Compound; Symmetry; Case; Theory; Remark; Result; experimental value
alpha-cristobalite germanium oxide; -; -; HSE06@PBE; -; calculated band gap 5.08 eV; GeO2 (rutile, P42/mnm): band gap = 4.68 eV (10 K, optical absorption)
Ag2GaAlSe4; I-4; neutral Al vacancy, 32-atom cell, from the pure elements; DFT-PBEsol; -; formation energy 3.93 eV; -
Nb1 S4 W1; P-6m2; neutral V_W center, periodic cell with 24 atoms; DFT (r2SCAN); -; density of states within about 0.4 eV of the Fermi level 0.634 states/eV per atom; -
Hg1 Y1; Pm-3m; (110)-oriented surface, 10.4 Å slab; DFT (r2SCAN); -; work function 3.62 eV; -
N1 Ru2; R-3m; (11-20)-oriented surface, 4.1 Å slab; DFT-PBEsol; -; surface energy 2.08 J/m2; -
fcc metallic silver; -; (111)-oriented surface, 9.6 Å slab; r2SCAN+rVV10; doubtful: it includes the strain energy of another functional's geometry; surface energy 1.13 J/m2; Ag (Fm-3m): mean surface energy = 1.14 J/m² (crystal-vapor)
Au1 Co3; Pm-3m; (111)-oriented surface, 6.3 Å slab; DFT-PBEsol; doubtful; spin polarisation near the Fermi level -77.55 %; -
Ge1 Si2; P3m1; (11-20)-oriented surface, H-capped slab of thickness 3.9 Å; DFT-PBE; -; ionization energy 5.07 eV; -
ZrTiO4; Pmma; (100) surface, 9.7 Å film; hybrid DFT (HSE06); -; calculated smallest direct gap 4.250 eV; bulk ZrTiO4 (alloy, Pbcn): band gap = 3.65 eV (diffuse reflectance at room temperature)
S1 Se3 Sn1 Ti1; Cm; -; DFT (LDA); -; bulk modulus 41 GPa; -
CuAl2; I4/mmm; -; PBE+D3(BJ); -; density of states within about 0.4 eV of the Fermi level 0.352 states/eV per atom; -
CaSc2ZrO6; P21/c; (010) surface, 10.3 Å film; DFT-PBE; -; ionization energy 6.57 eV; -
Pb5 S4 Se1; C2/m; -; DFT (r2SCAN); -; volume 27.2 Å³/atom; -
C2 Ca1 Hf1 Ni2; P-4m2; -; DFT (LDA); -; density of states within about 0.4 eV of the Fermi level 0.466 states/eV per atom; -
α-aluminium oxide; R-3c; Sn_Al center, sublattice concentration 1/16; DFT-PBE; -; "net spin moment of the cell 0.998 μB; largest spin moment on one atom 0.358 μB"; -
Mo4 Se5 Te3; P3m1; S_Se center (site 2 of 5), sublattice concentration 1/15; DFT-PBEsol; -; "calculated widest gap near the Fermi level 0.313 eV; calculated gap between filled and empty levels 0.313 eV"; -
Al11 Ti3 W2; P4mm; -; WC; -; density of states within about 0.4 eV of the Fermi level 0.414 states/eV per atom; -
zinc-blende cadmium(II) selenide; -; -; DFT-PBE; -; "shear modulus (Hill average) 14.93 GPa; Young's modulus (Hill average) 40.35 GPa; elastic constant C11 56.74 GPa; elastic constant C12 39.39 GPa; elastic constant C44 21.47 GPa; Poisson's ratio (Hill average) 0.351"; "CdSe (F-43m): Young's modulus = 53 GPa (film, on GaSb (211)B substrate, nanoindentation); CdSe (P63mc): shear modulus = 15.3 GPa, Poisson's ratio = 0.38 (polycrystal, 295 K, from pulse-echo speeds of sound)"
Pt3 S2 Se4; C2/m; neutral S_Pt center (site 2 of 2), periodic cell with 27 atoms; DFT-PBE; -; density of states within about 0.4 eV of the Fermi level 0.238 states/eV per atom; -
C2 N2 Nb3 Ta5; Pm; -; DFT-PBEsol; -; "density of states within about 0.4 eV of the Fermi level 0.375 states/eV per atom; energy of mixing from Nb4CN and Ta4CN in the P21/m structure -6.121 meV/atom"; -
nickeline (nickel monoarsenide); P6_3/mmc; (11-20)-oriented surface, 5.5 Å slab; SevenNet-0 (machine-learned potential); -; surface energy 0.88 J/m2; -
alpha-quartz SiO2; P3221; (0001) surface, 7.3 Å film; rSCAN; -; calculated band gap 4.18 eV; bulk SiO2 (quartz, P3121): band gap = 9.0 eV (approximate)
2H-MoTe2; P63/mmc; S substituting for Te, 1 in 16; optB88-vdW; -; "calculated widest gap near the Fermi level 0.680 eV; calculated gap between filled and empty levels 0.680 eV"; undoped MoTe2 (P63/mmc): band gap = 1.0 eV (indirect, bulk)
Cu2 Hf1 Se4 Zn1; I-4; In_Zn center, sublattice concentration 1/4; revTPSS; -; "calculated widest gap near the Fermi level 0.671 eV; calculated gap between filled and empty levels 0.000 eV"; -